compound  space group  system  method  remark  volume per atom [Å^3/atom]  experiment
Ta3Ga  Pm-3n  -  PBEsol  -  16.9  -
silicon ditelluride  I-42d  -  LDA  doubtful: it relaxed to a cell whose proportions differ from the given one's by over 8%  30.4  -
VCr3S6  R-3  -  GAM  not the ground state  18.3  -
In3Al2NP4  R3m  -  r2SCAN  -  21.4  -
Li2SiSe3  Imm2  -  HSE06  -  22.7  -
rutile hafnium oxide  -  under 2.5 GPa  BLYP  -  12.9  HfO2 (P21/c) at ambient pressure: volume 11.53 Å³/atom (diffraction)
ZrTiGe  P4/nmm  -  HISS  -  17.9  -
Mg2ZnO3  Immm  at 2 GPa  rigid-ion Morse (force field)  -  9.3  -
MgSc2SiN4  I-42m  -  r2SCAN  -  12.6  -
Ni3Sn  P63/mmc  +1.6% biaxial strain in the (10-10) plane  r²SCAN+rVV10  -  12.6  unstrained Ni3Sn (P63/mmc): volume 12.89 Å³/atom (diffraction)
CsK4CuO2Se  P4/mmm  uniaxial strain ε = -0.75% along [001]  MACE-MPA-0 (machine-learned potential)  -  29.6  -
Cd2MgZn3S6  P1  -  r²SCAN+D3(BJ)  -  21.5  -
B7N4Sb3  I-4m2  -  PBEsol  -  10.8  -
In4P2AsSb  P3m1  -  PBEsol  -  28.3  -
SrCaIr4Ge4  Cmmm  +1.5% biaxial strain parallel to (001)  PBEsol  -  18.5  -
BaHN  I4mm  -  PBEsol+D3  -  16.6  -
CaYPt2  P4/mmm  uniaxial strain ε = +0.75% along [001]  HSE06  -  21.5  -
AgAl  Pm  -  rMS-RPBEl  -  16.5  AgAl (R-3m): volume 17.18 Å³/atom (diffraction)
Sr2CdO3  Imm2  -  r2SCAN  -  15.8  -
CdZn4Se4Te  Imm2  at 1.5 GPa  r²SCAN+rVV10  -  24.1  -
4H hexagonal silver  -  -2% biaxial strain parallel to (0001)  r²SCAN-L  -  17.3  unstrained Ag (P63/mmc): volume 18.04 Å³/atom (diffraction)
Rb5TlC2O6F2  Pm  -  vdW-DF2  -  19.6  -
VZr2CN2  Imm2  -  PBEsol  -  11.0  -
MgBi4O8  P-1  +2% biaxial strain parallel to (001)  PBEsol  -  15.5  -
InGaAs2O8  Immm  -  LDA  -  10.2  -
MgAgPdZn  F-43m  -  MACE-MPA-0 (machine-learned potential)  -  16.1  -
La2Rh3Zn  R-3m  -  PET-MAD-S 1.6 (machine-learned potential)  -  18.9  -
Mg4RhAg  P4/mmm  -  N12  -  17.7  -
Pt2NiGe  Fmmm  -  HSE06  -  13.7  -
FeAsS  P21/c  at 3 GPa  PBEsol  -  13.6  FeAsS (P21/c) at ambient pressure: volume 14.62 Å³/atom (diffraction)
ordered In0.2Ga0.8Sb  I-4  -  r2SCAN  -  30.0  -
Pd4Pt  Fmmm  -  EAM (force field)  -  14.7  -